Formula, Space group, experiment, Theory, Result
L12 yttrium trialuminide, Pm-3m, "YAl3 (P63/mmc): formation enthalpy -186 kJ/mol (give or take 0.019, at 298 K, by high-temperature Calvet calorimetry)", AM05, formation enthalpy -0.44 eV atom⁻¹
Hf3Co4Ni2Si6, F222, -, GGA-PBEsol, a-axis length 5.219 Å; unit-cell parameter b 9.590 Å; unit-cell edge length c 15.63 Å; mass per unit volume 8.974 g/cc; average nearest-neighbor distance ⟨dNN⟩ 2.345 Å